Calculated properties

InAlP2Se8 [P222] by optB86b-vdW -> volume per atom 29.4 Å3/atom
monoclinic K₂Hg₃Sn₂F₁₂ [C2/m, monoclinic], gap: HSE06, wavelength: 589, thickness: 500 by r2SCAN with independent particles and HSE06's gap, at 589 nm -> index of refraction at λ = 589 nm (if hν is below the direct bandgap) 1.89, optical birefringence at λ = 589 nm (provided ħω is below the direct bandgap) 0.594
hexagonal LiBaSb [P6̄m2, hexagonal] by HSE06 -> computed VBM–CBM gap 1.29 eV
hexagonal TiBeSi [P6₃/mmc, hexagonal] by anisotropic Eliashberg theory in PBEsol -> anisotropic Eliashberg Tc 0.0 K
tetragonal ThAgAsO [P4/nmm, tetragonal] by a calculation of effective masses (r2SCAN on HSE06's structure, without spin-orbit coupling) -> smallest principal effective mass of holes 0.17 mₑ, highest hole effective mass in any crystal direction 0.56 mₑ, vertical energy spacing from the valence band edge to the next band below 0.00 eV, smallest vertical gap to the next band up among states near the conduction band edge 0.65 eV, smallest energy separation to the next band among states near the valence band maximum 0.00 eV, r2SCAN mean effective mass m* of the heavier carrier type 0.23 mₑ
trigonal InGaTeO₆ [P312, trigonal] by r2SCAN, averaged at 300 K -> average hole effective mass 4.931 mₑ
SrGaAlO4 [P21], start: r²SCAN by GW (G0W0 from r2SCAN) -> computed VBM–CBM gap 6.63 eV
Cs2PdAs2 [Cmcm] by r2SCAN, of the electrons alone, at long wavelengths -> double refraction 0.657, refractive index 2.645
tetragonal La₂O₂Te [I4/mmm, tetragonal] by r²SCAN -> theoretical density 6.47 g/cm^3, formation energy with respect to competing phases -219 meV/atom, cohesion energy 6.47 eV/atom
tetragonal CaCuSbAs [P4/nmm, tetragonal] by r2SCAN+rVV10, from the optical spectrum -> Drude plasma energy ħω_p 5.43 eV
hexagonal ThAuSi [P6̄m2, hexagonal] by isotropic Eliashberg theory in PBEsol -> superconducting critical temperature Tc from the isotropic Eliashberg equations 7.7 K
rhombohedral K₄TeS₂ [R3̄m, rhombohedral] by r2SCAN+rVV10 -> theoretical density 2.50 g/cm^3, formation energy with respect to competing phases 23 meV/atom, cohesion energy 2.90 eV/atom
Rb2SnO2 [P21/m] by r²SCAN -> volume per atom 25.8 Å3/atom; vs observed: Rb2SnO2 (P212121): volume = 24.10 Å³/atom (diffraction)
monoclinic AgC₂O₂ [C2/m, monoclinic] by r²SCAN -> ion-clamped dielectric constant (r²SCAN) 4.01
orthorhombic WOsBe [Ima2, orthorhombic] by r²SCAN -> theoretical density 17.26 g/cm^3, formation energy with respect to competing phases -47 meV/atom, cohesion energy 6.87 eV/atom, electronic DOS g(EF) 0.58 per eV per atom
orthorhombic La₃Ru [Pnma, orthorhombic] by r²SCAN -> volume per atom 31.1 Å3/atom